a (010)-oriented W3Mo2 surface in Fmmm, No. 69 (8.9 Å film) was studied in PBEsol (remark: doubtful), where its density of states within about 0.2 eV of the Fermi level equals 0.824 states/eV per atom.
Experiment gives FeAs2 (Pnnm) a volume of 15.24 Å³/atom (diffraction). FeAs2 in Pnnm, No. 58 was studied in MACE-MPA-0 (machine-learned potential), where its volume equals 14.9 Å³/atom.
The neutral V(Ti) defect (site 2 of 2) in Ti4Si3Ge in Fmmm, No. 69 (32-atom cell) was studied in LAK, where its density of states within about 0.4 eV of the Fermi level equals 0.592 states/eV per atom.
As measured, bulk CdSe (hexagonal, P63mc) has a band gap of 1.7 eV. Within LAK, a (10-10)-oriented hexagonal CdSe surface (14.8 Å film) is found to have a calculated smallest direct gap of 1.774 eV.
Na substituting for Ca in 6R-CaSi2 in R-3m (1 in 8) was studied in r2SCAN, where its density of states within about 0.4 eV of the Fermi level equals 0.125 states/eV per atom.
Within PBE, ZrTiSi4 in Amm2, No. 38 is found to have a density of states within about 0.2 eV of the Fermi level of 0.236 states/eV per atom.
a (11-20)-oriented In2BAs3 surface in P3m1, No. 156 (8.1 Å film) was studied in PBE, where its electron affinity equals 4.13 eV.
In the lab, Ag (Fm-3m) shows a volume of 17.06 Å³/atom (diffraction). fcc Ag was studied in PET-OMat-S (machine-learned potential), where its volume equals 17.9 Å³/atom.
a (010)-oriented SnGeSi4 surface in Imm2, No. 44 (18.0 Å film, hydrogen-capped) was studied in LDA, where its calculated smallest direct gap equals 0.405 eV.
The As(Te) defect (site 4 of 4) in WMo3Te8 in P-6m2, No. 187 (1 in 24) was studied in LDA, where its calculated gap between filled and empty levels equals 0.000 eV.
The neutral Sn(Zn) defect in a sheet of Sn2ZnO3 (36-atom cell, from the pure elements) was studied in PBE, where its formation energy equals -0.10 eV.
Within PBE+D3(BJ), the Br(S) defect (site 1 of 4) in Hf3ZrS8 in C2/m, No. 12 (12.5% Br) is found to have a lattice constant a of 24.26 Å, a lattice constant b of 3.592 Å, a lattice constant c of 6.239 Å, a mean distance from the doped site to its 3 nearest neighbours of 2.757 Å and a change in volume per atom of 1.370 %.
Within r2SCAN, the neutral V(O) defect (site 3 of 5) in K2SbNbO6 in Pm, No. 6 (30-atom cell) is found to have a calculated widest gap near the Fermi level of 0.911 eV and a calculated gap between filled and empty levels of 0.000 eV.
NaLiIn2Te4 in I422, No. 97 was studied in PET-MAD-S 1.6 (machine-learned potential), where its highest zone-centre vibration of the computed cell equals 189.6 cm⁻¹.
An atomically thin sheet of orthorhombic GeS in Pnma, No. 62 (1 layer) was studied in rev-vdW-DF2, where its hole mass (harmonic mean over directions) equals 0.327 m_e.
Within PBEsol, a (11-20)-oriented In2AlSb3 surface in P3m1, No. 156 (6.8 Å film) is found to have a mean distance to the nearest neighbour of 2.744 Å, a distance between the film's outermost nuclei of 5.206 Å and a shortest distance between two atoms of 2.647 Å.
Within PET-OMat-S (machine-learned potential), Ta4CoNi in I422, No. 97 is found to have a volume of 15.6 Å³/atom.
a (001)-oriented B20 OsSi surface (4.8 Å film) was studied in r2SCAN, where its surface energy equals 2.67 J/m2.
Measurements on BaZn2P2 (I4/mmm) find an ionisation energy of 4.9 eV (powder, photoelectron yield spectroscopy). a (101)-oriented ThCr2Si2-type BaZn2P2 surface (7.6 Å film) was studied in PBEsol, where its ionization energy equals 4.61 eV.
As measured, CoAs (Pnma) has a volume of 13.52 Å³/atom (diffraction). Within SevenNet-l3i5 (machine-learned potential), MnP-type CoAs is found to have a volume of 13.4 Å³/atom.
A neutral Ga-on-As antisite in InGaPAs in P3m1 (36-atom cell) was studied in PBE, where its mean outward shift of the defect site's first shell of neighbours equals -0.003 Å and its largest shift of a host atom equals 0.059 Å.
When MoS2 (2H monolayer, P63/mmc) is measured, the ionisation energy is 6.02 eV (monolayer, UPS). An atomically thin sheet of 3R-MoS2 (4 layers) was studied in PBE+D3(BJ) (remark: doubtful), where its ionization energy equals 5.30 eV.
Fe2PtNi9 in P4/mmm was studied in LDA, where its density of states within about 0.4 eV of the Fermi level equals 1.082 states/eV per atom, its spin polarisation near the Fermi level equals -50.39 % and its largest spin moment on one atom equals 2.759 μB.
Within MS2, a (101)-oriented CsK surface in P4/mmm, No. 123 (11.7 Å film) is found to have a work function of 2.20 eV.
The Mg(Ag) defect (next to 3 Br and 3 Cl) in Ag3ClBr2 in P-3m1, No. 164 (1 in 12) was studied in PBE+D4 (remark: doubtful: it includes the strain energy of another functional's geometry), where its substitution energy equals -1.73 eV.
TaWGe4 in Cmmm, No. 65 was studied in PBEsol, where its density of states within about 0.2 eV of the Fermi level equals 0.280 states/eV per atom.
An atomically thin sheet of In3GaTe4 in Pm, No. 6 (3 layers) was studied in r2SCAN+rVV10 (remark: doubtful), where its electron affinity equals 4.25 eV.
Within LDA, the Sc(Ti) defect (site 2 of 3) in TiSiC2 in P3m1, No. 156 (1 in 9) (remark: doubtful) is found to have a net spin moment of the cell of 0.002 μB and a largest spin moment on one atom of 0.000 μB.
Within HSE06, the neutral V(Ba) defect in Ba2SrTi3O9 in Pm, No. 6 (30-atom cell) is found to have a calculated widest gap near the Fermi level of 2.732 eV, a calculated gap between filled and empty levels of 0.000 eV and a largest spin moment on one atom of 0.416 μB.
Experiment gives YTaO4 (P2/c) a Young's modulus of 182 GPa (film, nanoindentation). Within MACE-MPA-0 (machine-learned potential), YTaO4 in P21 is found to have a shear modulus (Hill average) of 76.66 GPa, a Young's modulus (Hill average) of 197.9 GPa and a highest zone-centre vibration of the computed cell of 761.4 cm⁻¹.
The neutral Li(i) defect in Ge3N4 in I-43d, No. 220 (28-atom cell, from the pure elements) was studied in LAK (remark: doubtful: it includes the strain energy of another functional's geometry), where its formation energy equals 3.35 eV.
Within PBEsol, CdHg4S5 in Imm2, No. 44 is found to have a volume of 25.4 Å³/atom.